Task: estimate the r²SCAN+D3 result for Al2 C3 Y2 in R-3m, rhombohedral.
Answer: magnetic moment per atom 0.00 Bohr magnetons per atom

Q: What does PBE give for Ag1 Ga3 Se2 Si1 in R3m, rhombohedral?
A: The magnetic moment per atom is 0.00 Bohr magnetons per atom.

Task: estimate the HSE06 result for LiNbO3 in P-3.
Answer: magnetic moment per atom 0.00 Bohr magnetons per atom

Task: estimate the PBE result for B5 C11 Sc4 in Pm, monoclinic.
Answer: magnetic moment per atom 0.00 Bohr magnetons per atom

Task: estimate the r2SCAN result for silicon nitride in Pbam, orthorhombic.
Answer: magnetic moment per atom 0.00 Bohr magnetons per atom

Task: estimate the HSEsol result for Br2 I1 La2 in C2/m, monoclinic.
Answer: magnetic moment per atom 0.00 Bohr magnetons per atom

Q: What does r²SCAN+U give for Mg1 O3 V1 in P-1, triclinic?
A: The magnetic moment per atom is 0.00 Bohr magnetons per atom.

Q: What does r²SCAN+rVV10 give for B2 F1 Hg1 O3 in R-3, rhombohedral?
A: The magnetic moment per atom is 0.00 Bohr magnetons per atom.

Q: What does PBE give for fluorite cadmium fluoride?
A: The magnetic moment per atom is 0.00 Bohr magnetons per atom.

Q: What does r2SCAN give for As3 Ba3 Pt2 Rh1 in P-62m, hexagonal?
A: The magnetic moment per atom is 0.00 Bohr magnetons per atom.

Q: What does r2SCAN give for C1 Lu1 P1 Ru2 in Cmcm, orthorhombic?
A: The magnetic moment per atom is 0.00 Bohr magnetons per atom.

Task: estimate the PBE result for Os2Be in I4/mmm.
Answer: magnetic moment per atom 0.00 Bohr magnetons per atom

Q: What does r²SCAN+rVV10 give for As1 S2 Tl1 in P2_1, monoclinic?
A: The magnetic moment per atom is 0.00 Bohr magnetons per atom.

Q: What does PBEsol give for H1 Sb2 Ti6 in P-4m2, tetragonal?
A: The magnetic moment per atom is 0.00 Bohr magnetons per atom.

Task: estimate the PBE result for C4 Ta5 W1 in R3m, rhombohedral.
Answer: magnetic moment per atom 0.00 Bohr magnetons per atom

Q: What does r2SCAN give for potassium thioantimonite in R3m, rhombohedral?
A: The magnetic moment per atom is 0.00 Bohr magnetons per atom.

Task: estimate the r2SCAN result for YCl3 in P63/m.
Answer: magnetic moment per atom 0.00 Bohr magnetons per atom

Task: estimate the HSE06 result for K1 Nb3 O10 Ra2 in Cmcm, orthorhombic.
Answer: magnetic moment per atom 0.00 Bohr magnetons per atom

Q: What does vdW-DF3-opt2 give for BiCuSCl2 in Cmcm?
A: The magnetic moment per atom is 0.00 Bohr magnetons per atom.

Q: What does r2SCAN give for Cu1 Ga1 O6 Pr2 in P2_1/c, monoclinic (remark: 4f moments left out)?
A: The magnetic moment per atom is 0.00 Bohr magnetons per atom.

Q: What does r2SCAN give for Sr2MnReO6 in P21/c?
A: The magnetic moment per atom is 0.40 Bohr magnetons per atom.
Experiment gives it a saturation moment per atom of 0.28 μB (double perovskite, 4.2 K, at 5 T).

Task: estimate the PBE result for Ge1 Sc1 Sm1 in I4/mmm, tetragonal (remark: 4f moments left out).
Answer: magnetic moment per atom 0.25 Bohr magnetons per atom
As measured, it has a saturation moment per atom of 0.06667 μB (approximate).

Q: What does r2SCAN give for Ga2 P2 Sr1 in P6_3/mmc, hexagonal?
A: The magnetic moment per atom is 0.00 Bohr magnetons per atom.

Task: estimate the HSE06 result for Cd1 F24 Mn7 Ni4 in P312, trigonal.
Answer: magnetic moment per atom 0.75 Bohr magnetons per atom